| crystal | space group | system | theory | remark | result | expt. |
|---|---|---|---|---|---|---|
| ordered Si₀.₅Ge₀.₅O₂(110) surface | C222₁ | d_slab = 5.0 Å | DFT-PBEsol | doubtful: the cells may differ in a second way, such as a distortion that only some of them made, so their differences needn't come from the stated change | ionization energy 8.48 eV | - |
| InGa₂Al₃P₆ | P31m | - | HSE03 | - | theoretical band gap 2.12 eV | - |
| ordered NiGe₀.₅Si₀.₅(110) surface | Pmm2 | d_slab = 9.0 Å | DFT-PBEsol | - | vacuum work function 4.75 eV | - |
| ZnGeO₃ ilmenite(112̄0) surface | - | d_slab = 7.5 Å | vdW-DF | - | theoretical band gap 2.14 eV | - |
| Cd8S4Te3Se | P3m1 | - | PET-OMAD-S (machine-learned potential) | - | incompressibility 49 GPa | - |
| Ga2AlN3 | I-4m2 | Si substituting for Al, 1 in 5 | DFT-PBEsol | - | substitution energy E_sub 1.94 eV | - |
| HfTiSe₂Te₂ | P3m1 | tellurium-site antimony (SbTe) (next to 3 Ti), 1/8 substitution | optB86b-vdW | - | density of states N(E) averaged over approximately EF ± 0.4 eV 0.398 states/eV per atom | - |
| ordered Mg₀.₂₅Zn₀.₇₅O(010) surface | Amm2 | d_slab = 7.8 Å | DFT-PBEsol | doubtful: the cell's symmetry or starting geometry may have kept it from a lower structure | electron affinity (EA) 5.86 eV | - |
| Na₂Te | - | film with its surfaces parallel to the (110) planes, ~8 Å thick, outermost Na replaced by Li | DFT-PBE | - | electron affinity (EA) 2.92 eV | - |
| HfZrSeSO₄ | - | free-standing 2D crystal | DFT-PBE | doubtful: the cell and its end members may not have kept one structure | E_mix (reference: HfZrSeS₅ and HfZrSeO₅ sheets of the same type) -130.8 meV per atom | - |
| Ti₂CN(110) surface | P4/mmm | d_slab = 6.4 Å | DFT-PBEsol | - | γ_surf 1.65 J/m2 | - |
| fcc Ni | - | - | DFT-PBE | - | net magnetization 0.61 μ_B/atom | saturation moment per atom = 0.6 μB (fcc) |
| NbMn(010) surface | Cmmm | d_slab = 11.3 Å | DFT-PBE | - | density of states N(E) averaged over approximately EF ± 0.2 eV 1.019 states/eV per atom; spin polarization near EF 12.29 %; largest atomic spin magnetic moment 2.054 μB | - |
| RhCuAl₄(100) surface | I422 | d_slab = 5.9 Å | PET-MAD-S 1.6 (machine-learned potential) | - | γ_surf 1.73 J/m2 | - |
| In₂Sb₂TeSe₅ | - | free-standing 2D crystal | DFT-PBE | - | theoretical band gap 0.41 eV | - |
| Ga₂Al₂As₃Sb | R3m | - | DFT (LDA) | - | theoretical E_gap (HOMO-LUMO) 0.000 eV | - |
| Sr₂ZrNbO₆ | Fm3̄m | - | vdW-DF | doubtful: it includes the strain energy of another functional's geometry | enthalpy of formation -3.28 eV per atom | - |
| Y₂Sc₃AlN₆ | Cm | - | PET-OMat-S (machine-learned potential) | - | modulus of rigidity (Hill average) 108.4 GPa; Hill-averaged Young's modulus 267.0 GPa; ν_VRH 0.231; longitudinal sound speed in the polycrystalline material 8.064 km/s; polycrystalline shear wave velocity 4.767 km/s; θD from the mean sound velocity 681.3 K | - |
| PtSeTe | P3m1 | tellurium-site antimony (SbTe), 11.1% Sb-doped | DFT-PBEsol | - | a 3.912 Å; lattice constant c 4.931 Å; average distance from the impurity site to the 3 nearest atoms 2.669 Å; ΔV_atom/V_atom -0.250 % | - |
| SiP | - | free-standing 2D crystal | PBE+D3(BJ) | - | ionization energy 5.83 eV | - |
| InGa₂PAs₂(100) surface | Imm2 | d_slab = 4.1 Å | HSE06@PBE | - | ionization energy 5.71 eV | - |
| chalcopyrite CdGeAs₂(110) surface | I4̄2d | d_slab = 4.3 Å | DFT-HSE06 | - | theoretical band gap 1.56 eV | bulk CdGeAs2 (I-42d): band gap = 0.57 eV |
| SbBr₃ | R3̄ | antimony-site lead (PbSb), 1/8 substitution | r2SCAN+D3(BJ) | - | substitution energy E_sub 0.04 eV | - |
| ordered Al₀.₂₅In₀.₇₅P | P4̄3m | - | PET-OMat-S (machine-learned potential) | - | volume per atom 24.9 Å³ per atom | - |
| Ge₂Bi₃SbTe₈ | Pm | - | r2SCAN+rVV10 | - | harmonic mean of the directional hole effective masses 0.082 m_0 | - |
| K₄ZnPAs | R3m | - | DFT-PBEsol | - | incompressibility 18 GPa | - |
| ZrSnSe4 | P-3m1 | Ti substituting for Sn, 1 in 4 | DFT-HSE06 | - | theoretical largest energy gap near the Fermi level 0.418 eV; theoretical E_gap (HOMO-LUMO) 0.418 eV | - |
| GeSiCSn(112̄0) surface | P3m1 | d_slab = 3.7 Å | DFT-PBEsol | - | γ_surf 0.84 J/m2 | - |
| KScO₂(112̄0) surface | R3̄m | d_slab = 9.6 Å | DFT-r2SCAN | doubtful: it includes the strain energy of another functional's geometry | γ_surf 1.15 J/m2 | - |
| epsilon-TiO | - | - | DFT-PBE | - | a 5.023 Å; lattice constant c 2.876 Å | a = 4.994, c = 2.877 Å (single crystal, X-ray diffraction) |
| rock-salt SrS(001) surface | Fm3̄m | d_slab = 8.9 Å | DFT (LDA) | - | theoretical band gap 2.31 eV | bulk SrS (Fm-3m): band gap = 4.1 eV |
| ordered GeTe₀.₅Se₀.₅(112̄0) surface | R3m | d_slab = 4.0 Å | DFT-PBE | doubtful: it includes the strain energy of another functional's geometry | γ_surf 0.17 J/m2 | - |